Calculated properties

the Boltzmann equation for a metal (r2SCAN, scaled by Ziman's formula, with PBEsol's spin-orbit correction) predicts that rock salt HfN (spin-orbit: if heavy) has a phonon-limited resistivity at 77 K by Ziman's formula in r2SCAN, with any correction for spin-orbit coupling of 2.36 μΩ cm. r2SCAN meta-GGA predicts that the (11-24) surface of BaSiTeO6 [P312] has a surface energy of 0.93 J/m². r2SCAN meta-GGA predicts that YAuO$_{2}$ [#194] has a shear modulus of 28 GPa and a Young's modulus of 78 GPa. r2SCAN, for the best-conducting or the mean polarisation gives beta-Ta$_{2}$H [#21] (remark: above a zero of ε1 at 1.45 eV that is too damped to count) an energy of the lowest plasmon for the best-conducting or the mean polarisation of 22.05 eV. r2SCAN0 predicts that spinel CdAl$_{2}$O$_{4}$ has an energy of formation of -2.75 eV per atom. Measurements on CdAl2O4 (Fd-3m) find a formation enthalpy of -1917 kJ/mol (298 K, Kubaschewski's thermochemical tables). HSE06 hybrid DFT predicts that O<sub>5</sub>PaTa [C2/c] has a calculated least direct gap of 4.43 eV and a calculated band gap with spin-orbit coupling of 4.37 eV. r2SCAN meta-GGA predicts that AgGaSnSe$_{4}$ [#82] has a calculated band gap of 1.35 eV. When AgGaSnSe4 (tetragonal) is measured, the band gap is 1.7 eV. r2SCAN meta-GGA gives Ca$_{3}$SnN$_{3}$ [#148] a net moment of 0.00 μB per atom. r2SCAN meta-GGA gives TiSb$_{2}$ [#140] a volume of 21.7 Å³ per atom. Experimentally, it has a volume of 21.51 Å³/atom (293 K, diffraction). DD-r2SCANH with spin-orbit coupling predicts that Ba(N$_{3}$)$_{2}$ [#11] has an excess of the least direct gap over the band gap by DD-r2SCANH of 0.00 eV. HSE06 hybrid DFT predicts that BaAg2GeS4 [I222] has a calculated band gap of 1.63 eV. In experiments on BaAg2GeS4 (tetragonal, I-42m), the band gap is 2.02 eV. DD-RSH-CAM with spin-orbit coupling gives ZnAlSbTe [#160] a calculated excess of the least direct gap over the band gap by DD-RSH-CAM of 0.00 eV. r2SCAN meta-GGA gives SrAl$_{12}$O$_{19}$ [#186] a bulk modulus of 206 GPa. r2SCAN+rVV10 predicts that Y3SiTe2 [Immm] has a volume of 27.8 Å³ per atom. TASK gives Sr$_{3}$GeO$_{5}$ [#108] a calculated band gap of 4.65 eV. phonons at Γ and the response to a field (r2SCAN+rVV10) predicts that ordered Mg$_{0.5}$Cd$_{0.5}$Te [#115] has a static permittivity, as AMSET was given it of 8.7 and a polar phonon's effective energy of 24 meV.